{"compound": "Rb2PtS2", "space_group": "Immm", "method": "optB88-vdW", "calculated direct gap Eg,dir [eV]": 1.766}
{"compound": "GaAl2N3", "space_group": "P3m1", "system": "+1% (0001) biaxial strain", "method": "GLLB-SC", "calculated band gap [eV]": 4.48, "expt.": "GaAl2N3 (alloy, P63mc): band gap = 4.87 eV (film, optical transmittance and reflectance)"}
{"compound": "AgIn", "space_group": "P-3m1", "system": "+3% (0001) biaxial strain", "method": "r2SCAN", "calculated band gap [eV]": 0.00}
{"compound": "novgorodovaite (CaCH2O3Cl)", "system": "ε_biax = -1.5% in the (001) plane, all other strains zero", "method": "PBEsol", "E_strained − E_unstrained [meV atom⁻¹]": 3.489, "average in-plane normal stress (+ tensile, − compressive) [GPa]": -2.866}
{"compound": "Ba2SrZr3O9", "space_group": "Amm2", "method": "rigid-ion Morse (force field)", "remark": "doubtful; without LO-TO splitting", "ω_max(Γ) [cm^-1]": 892}
{"compound": "Sr2RhO2S2", "space_group": "Imm2", "system": "+1% (001) biaxial strain", "method": "MACE-MPA-0 (machine-learned potential)", "remark": "doubtful: it relaxed to a cell whose proportions differ from the given one's by over 8%", "E_strained − E_unstrained [meV atom⁻¹]": 1.090, "average in-plane normal stress (+ tensile, − compressive) [GPa]": 0.914}
{"compound": "Sr2FeNbO6", "space_group": "P4/mmm", "system": "+3% (110) biaxial strain", "method": "r2SCAN", "density of electronic states g(E) within roughly 0.2 eV on either side of the Fermi level [states/eV per atom]": 0.152, "spin polarisation near the Fermi level [%]": -60.29, "maximum local spin moment [μB]": 4.011, "E_strained − E_unstrained [meV atom⁻¹]": 19.55, "average in-plane normal stress (+ tensile, − compressive) [GPa]": 8.075}
{"compound": "Ti3SiO8", "space_group": "Cmmm", "method": "PBE", "harmonic mean of the directional hole effective masses [mₑ]": 2.326}
{"compound": "2H-WSSe", "method": "LDA", "calculated band gap [eV]": 0.87, "expt.": "WSSe (P3m1): optical gap = 1.9 eV (film, 1 layer, 0 K, photoluminescence)"}
{"compound": "Mg2GeSiN4", "space_group": "Pc", "method": "r2SCAN", "CBM effective mass [mₑ]": 0.31}
{"compound": "BiLaO3", "space_group": "R3c", "method": "PBEsol", "cell volume per atom [A^3/atom]": 16.6}
{"compound": "Ca2Mg4SbBi3", "space_group": "Cm", "method": "LDA", "remark": "doubtful; without LO-TO splitting", "ω_max(Γ) [cm^-1]": 289}
{"compound": "Pb2ZrSnO6", "space_group": "P4/mmm", "method": "PBE", "remark": "without LO-TO splitting", "ω_max(Γ) [cm^-1]": 716}
{"compound": "ordered In0.25Ga0.75Sb", "space_group": "P3m1", "system": "+3% (0001) biaxial strain", "method": "PBEsol", "a-axis length [angstrom]": 4.513, "lattice parameter c [angstrom]": 14.27, "volumetric mass density [g cm⁻³]": 5.351, "mean nearest-neighbor separation [angstrom]": 2.693, "shortest Ga–neighbor distance in the first coordination shell [angstrom]": 2.663, "maximum first-shell bond length around gallium [angstrom]": 2.728}
{"compound": "SiC", "space_group": "Cm", "method": "HSE06@PBE", "calculated direct gap Eg,dir [eV]": 3.472, "expt.": "SiC (cubic, F-43m): smallest direct gap = 6.0 eV (300 K)"}
{"compound": "zinc-blende GaSb", "space_group": "F-43m", "system": "+3% uniaxial strain along [111], other dimensions held", "method": "PBEsol", "E_strained − E_unstrained [meV atom⁻¹]": 7.533, "uniaxial stress (tension positive) [GPa]": 2.908}
{"compound": "MgSn3O4", "space_group": "Pmm2", "method": "PBE+D3(BJ)", "CBM effective mass [mₑ]": 0.42}
{"compound": "Ta5VC3N3", "space_group": "Imm2", "method": "PBEsol", "density of electronic states g(E) within roughly 0.4 eV on either side of the Fermi level [states/eV per atom]": 0.339}
{"compound": "LiSi2", "space_group": "P-3m1", "method": "rSCAN", "remark": "doubtful: it includes the strain energy of another functional's geometry", "enthalpy of formation [eV/atom]": 0.07}
{"compound": "Ga3PAsSb", "space_group": "P3m1", "system": "keeping the In3PAsSb lattice", "method": "PBEsol", "remark": "doubtful", "C44 [GPa]": 23.36, "polycrystalline Poisson's ratio ν (Hill average)": 0.134, "longitudinal sound speed in the polycrystalline material [km s⁻¹]": 3.244, "S-wave velocity of the polycrystalline material [km s⁻¹]": 2.109, "elastic-constant Debye temperature TD [K]": 223.3}
{"compound": "Fe2PtPd2Ni3", "space_group": "Pmm2", "method": "LDA", "net magnetization [μB/atom]": 1.12}
{"compound": "GeSi2O6", "space_group": "C222", "system": "-0.5% [100] uniaxial strain", "method": "rigid-ion Morse (force field)", "cell volume per atom [A^3/atom]": 14.9}
{"compound": "Pt2PdGe2", "space_group": "Amm2", "system": "at 2.5 GPa", "method": "PBE", "cell volume per atom [A^3/atom]": 16.2}
{"compound": "Ta4VC5", "space_group": "I4/mmm", "method": "PET-OMAD-S (machine-learned potential)", "remark": "without LO-TO splitting", "ω_max(Γ) [cm^-1]": 793}
{"compound": "MgZn5Te6", "space_group": "Cm", "method": "PBE", "average of the 4 shortest interatomic distances from the Te site [angstrom]": 2.703}
{"compound": "CSi5", "space_group": "I-4m2", "system": "applied [100]–[001] shear of +2.25%", "method": "PBEsol+D3", "density of electronic states g(E) within roughly 0.2 eV on either side of the Fermi level [states/eV per atom]": 0.058}
{"compound": "Co2FeVO6", "space_group": "P-1", "method": "PBE+U", "cell volume per atom [A^3/atom]": 10.0}
{"compound": "LiNbS2", "space_group": "P-6m2", "method": "SevenNet-0 (machine-learned potential)", "bulk modulus B [GPa]": 63}
{"compound": "GaAlNAs", "space_group": "R3m", "method": "MS2", "cell volume per atom [A^3/atom]": 16.6}
{"compound": "GaVO4", "space_group": "P3_121", "method": "PBE+U", "a-axis length [angstrom]": 5.453, "lattice parameter c [angstrom]": 12.01}
{"compound": "rocksalt SrS", "method": "HSE03", "calculated direct gap Eg,dir [eV]": 3.697, "expt.": "smallest direct gap = 4.83 eV (NaCl structure, 2 K, at X)"}
{"compound": "Li2AuSn", "space_group": "F-43m", "method": "PBEsol", "cell volume per atom [A^3/atom]": 16.7, "expt.": "volume = 16.68 Å³/atom (diffraction)"}